With DFT (PBE), we obtain for the (100) surface of CdZnTe2 (Pmn21) (9.0 Å film) an IP of 5.4 eV.
With r2SCAN meta-GGA, we obtain for a neutral interstitial oxygen atom in AlB2-type YB<sub>2</sub> (No. 191) (24-atom host supercell) an electronic density of states near the Fermi level (within about 0.4 eV) of 0.257 states/eV per atom.
With r2SCAN meta-GGA, we obtain for delta′-Ti<sub>2</sub>N (No. 141) an E<sub>f</sub> of -1.5 eV/atom. In experiments on Ti2N (P42/mnm), the formation enthalpy is -397.4 kJ/mol (handbook value quoted as experimental).
With PBE+D3(BJ), we obtain for an ultrathin sheet of HfTiS<sub>4</sub> (No. 10) (1-layer) a directional harmonic mean hole mass ⟨1/m<sub>h</sub>*⟩⁻¹ of 0.193 m₀.
Calculations on the (11-20) Hg<sub>4</sub>ZnSe<sub>5</sub> surface (No. 160) (t<sub>film</sub> = 4.4 Å) with revTPSS yield an E<sub>vac</sub> − E<sub>CBM</sub> of 4.1 eV.
With RPBE, we obtain for α-cristobalite SiO<sub>2</sub> (No. 92) (remark: doubtful: it includes the strain energy of another functional's geometry) an E<sub>f</sub> of -2.7 eV/atom. Experiment gives it a formation enthalpy of -906.9 kJ/mol, or -3.1331 eV/atom (α-cristobalite, 298 K).
Calculations on InBNP (No. 156) with PW91 (remark: doubtful: it includes the strain energy of another functional's geometry) yield an E<sub>f</sub> of -0.2 eV/atom.
With DFT (PBEsol), we obtain for the (11-20) ZnSnTe<sub>3</sub> surface (No. 160) (t<sub>film</sub> = 6.3 Å) an IP of 5.1 eV.
Calculations on a neutral missing arsenic atom in B1 LaAs (54-atom host supercell) with DFT (PBEsol) yield a mean radial displacement of the defect's first coordination shell (positive outward) of 0.108 Å and a largest displacement magnitude among host-lattice atoms of 0.108 Å.
With DFT (PBE), we obtain for a neutral interstitial oxygen atom in InAl<sub>2</sub>N<sub>3</sub> (No. 156) (supercell size: 36 atoms, reference: pure elements) (remark: doubtful: it includes the strain energy of another functional's geometry) an E<sub>f</sub> of 0.7 eV.
With DFT (PBEsol), we obtain for Pt<sub>6</sub>LiPd<sub>3</sub> (No. 6) an average distance from Pd to its 12 nearest neighbors of 2.738 Å and an average distance from Li to its 12 nearest neighbors of 2.712 Å.
With HSE06 hybrid DFT, we obtain for ScInN2 (P4/mmm) a computed minimum direct band gap of 1.782 eV.